Calculated properties

Ba2SiSe3F2 (space group No. 62) | HSE06 | calculated VBM–CBM gap: 3.5 eV
SnTe2 (space group I4/mcm) | HSE06 | calculated VBM–CBM gap: 0.0 eV
TiZrSe2S4 (space group No. 6) | HSE06 | calculated VBM–CBM gap: 0.9 eV
NbTaO4Br2 (space group No. 11) | HSE06 | calculated VBM–CBM gap: 2.5 eV
BaOI (space group R-3m) | HSE06 | calculated VBM–CBM gap: 3.7 eV
Na2Zn(N3)4 (space group I-42m) | r²SCAN | calculated VBM–CBM gap: 4.3 eV
Sb2SiO5 (space group No. 36) | HSE06 | calculated VBM–CBM gap: 4.3 eV
TlNaF4 (space group No. 141) | an optimally tuned hybrid with spin-orbit coupling | calculated VBM–CBM gap: 6.0 eV
InPbI5 (space group No. 85) | HSE06 | calculated VBM–CBM gap: 2.3 eV
KTeOF3 (space group No. 86) | r²SCAN | calculated VBM–CBM gap: 4.9 eV
In2CsAsS2 (space group No. 115) | r²SCAN+rVV10 | calculated VBM–CBM gap: 1.2 eV
MoVKO6 (space group No. 2) | HSE06 | calculated VBM–CBM gap: 4.0 eV
Li3SbSe3 (space group P213) | r²SCAN+rVV10 | calculated VBM–CBM gap: 2.0 eV
Na2ZrS3 (space group C2/m) | HSE06 | calculated VBM–CBM gap: 2.7 eV
AgDy3SiSe7 (space group No. 173) | r²SCAN+rVV10 (remark: 4f levels left out) | calculated VBM–CBM gap: 1.9 eV
SnS2 (space group P63/mmc) | HSE06 | calculated VBM–CBM gap: 2.2 eV; vs measured: SnS2 (P-3m1): band gap = 2.1 eV (n-type)
HfNa2Se3 (space group No. 162) | r²SCAN+rVV10 | calculated VBM–CBM gap: 1.9 eV
Nb2Ta2KO6 (space group No. 123) | r²SCAN | calculated VBM–CBM gap: 0.0 eV
Bi2YLi3 (space group No. 164) | r²SCAN | calculated VBM–CBM gap: 0.0 eV
LaRa2I2Br5 (space group No. 11) | HSE06 | calculated VBM–CBM gap: 4.6 eV
Au2Sr2O5 (space group No. 84) | HSE06 | calculated VBM–CBM gap: 0.8 eV
VCuLi2S4 (space group No. 111) | r²SCAN | calculated VBM–CBM gap: 1.4 eV
cubic zirconium monocarbide | PBEsol | calculated VBM–CBM gap: 0.0 eV
GaSe (gallium(II) selenide) (space group No. 164) | evGW0 | calculated VBM–CBM gap: 2.2 eV; vs measured: GaSe (P-6m2): band gap = 1.98 eV (modulated reflectance at room temperature)